First-principles data

HSE06, on the structure from r2SCAN+rVV10, of the electrons alone, at long wavelengths run on TlInGaI3 in P21/m finished: birefringence at the HSE06 level = 0.078, refractive index from the HSE06 hybrid functional = 2.749
HSE06, on the structure from r2SCAN, of the electrons alone, at long wavelengths run on trigonal In2AlF9 (indium aluminum fluoride) in P321 finished: birefringence at the HSE06 level = 0.004, refractive index from the HSE06 hybrid functional = 1.388
HSE06, on the structure from r2SCAN, of the electrons alone, at long wavelengths run on cubic Gd2Te2O7 in Fd-3m finished: birefringence at the HSE06 level = 0.000, refractive index from the HSE06 hybrid functional = 2.449
HSE06, on the structure from r2SCAN, of the electrons alone, at long wavelengths run on rhombohedral GdAu3O6 (gadolinium gold oxide) in R-3 finished: birefringence at the HSE06 level = 0.186, refractive index from the HSE06 hybrid functional = 2.488
HSE06, on the structure from r2SCAN+rVV10, of the electrons alone, at long wavelengths run on rhombohedral Li3Ti4Ni4In3Sn in R3m finished: birefringence at the HSE06 level = 0.020, refractive index from the HSE06 hybrid functional = 4.824
HSE06, on the structure from r2SCAN+rVV10, of the electrons alone, at long wavelengths run on rhombohedral HfNbONS2 in R3m finished: birefringence at the HSE06 level = 0.799, refractive index from the HSE06 hybrid functional = 2.884
HSE06, on the structure from r2SCAN, of the electrons alone, at long wavelengths run on NaSiC2 in F-43m finished: birefringence at the HSE06 level = 0.000, refractive index from the HSE06 hybrid functional = 2.126
HSE06, on the structure from r2SCAN, of the electrons alone, at long wavelengths run on monoclinic TiSnO4 (titanium tin oxide) in Pc finished: birefringence at the HSE06 level = 0.024, refractive index from the HSE06 hybrid functional = 2.169
HSE06, on the structure from r2SCAN+rVV10, of the electrons alone, at long wavelengths run on cubic Ga4Sb3As in P-43m finished: birefringence at the HSE06 level = 0.000, refractive index from the HSE06 hybrid functional = 3.650
HSE06, on the structure from r2SCAN, of the electrons alone, at long wavelengths run on orthorhombic GdBiCr2O6 (gadolinium bismuth chromium oxide) in Pmn2_1 finished: birefringence at the HSE06 level = 0.010, refractive index from the HSE06 hybrid functional = 2.370
HSE06, on the structure from r2SCAN+rVV10, of the electrons alone, at long wavelengths run on orthorhombic Rb2ErCl5 (rubidium erbium chloride) in Pnma finished: birefringence at the HSE06 level = 0.013, refractive index from the HSE06 hybrid functional = 1.618
HSE06, on the structure from r2SCAN+rVV10, of the electrons alone, at long wavelengths run on PbS2 in C2/c finished: birefringence at the HSE06 level = 0.328, refractive index from the HSE06 hybrid functional = 2.956
HSE06, on the structure from r2SCAN, of the electrons alone, at long wavelengths run on trigonal Ti2SnO6 (titanium tin oxide) in P321 finished: birefringence at the HSE06 level = 0.103, refractive index from the HSE06 hybrid functional = 2.277
HSE06, on the structure from r2SCAN, of the electrons alone, at long wavelengths run on monoclinic GdBiFe2O6 (gadolinium bismuth iron oxide) in P2_1/m finished: birefringence at the HSE06 level = 0.047, refractive index from the HSE06 hybrid functional = 2.440
HSE06, on the structure from r2SCAN+rVV10, of the electrons alone, at long wavelengths run on cubic ZrRuTe (zirconium ruthenium telluride) in F-43m finished: birefringence at the HSE06 level = 0.000, refractive index from the HSE06 hybrid functional = 3.793
HSE06, on the structure from r2SCAN, of the electrons alone, at long wavelengths run on monoclinic PbGdFeTiO6 in P2_1 finished: birefringence at the HSE06 level = 0.044, refractive index from the HSE06 hybrid functional = 2.407
HSE06, on the structure from r2SCAN, of the electrons alone, at long wavelengths run on cubic GaN (gallium nitride) in I432 finished: birefringence at the HSE06 level = 0.000, refractive index from the HSE06 hybrid functional = 1.941 [observed: GaN (wurtzite, P63mc): refractive index 2.35 (at 1000 nm)]
HSE06, on the structure from r2SCAN, of the electrons alone, at long wavelengths run on rhombohedral Ca3(PO4)2 in R-3m finished: birefringence at the HSE06 level = 0.021, refractive index from the HSE06 hybrid functional = 1.711 [observed: refractive index 1.706 (at 589 nm, along c, immersion method); Ca3(PO4)2 (α, P21/c): size of the birefringence 0.003]
HSE06, on the structure from r2SCAN, of the electrons alone, at long wavelengths run on orthorhombic GdMnFeO5 (gadolinium manganese iron oxide) in Pbam finished: birefringence at the HSE06 level = 0.236, refractive index from the HSE06 hybrid functional = 2.310
HSE06, on the structure from r2SCAN+rVV10, of the electrons alone, at long wavelengths run on rhombohedral HgAsP in R3m finished: birefringence at the HSE06 level = 0.627, refractive index from the HSE06 hybrid functional = 3.642
HSE06, on the structure from r2SCAN+rVV10, of the electrons alone, at long wavelengths run on trigonal GeAt2 in P-3m1 finished: birefringence at the HSE06 level = 0.594, refractive index from the HSE06 hybrid functional = 2.999
HSE06, on the structure from r2SCAN, of the electrons alone, at long wavelengths run on TiO2-OI in Pbca finished: birefringence at the HSE06 level = 0.064, refractive index from the HSE06 hybrid functional = 2.503 [observed: size of the birefringence 0.12 (brookite), refractive index 2.63 (brookite)]
HSE06, on the structure from r2SCAN, of the electrons alone, at long wavelengths run on CuNbN2 in R-3m finished: birefringence at the HSE06 level = 0.556, refractive index from the HSE06 hybrid functional = 3.453
HSE06, on the structure from r2SCAN+D4, of the electrons alone, at long wavelengths run on hexagonal MoPo2 in P6_3/mmc finished: birefringence at the HSE06 level = 1.391, refractive index from the HSE06 hybrid functional = 4.109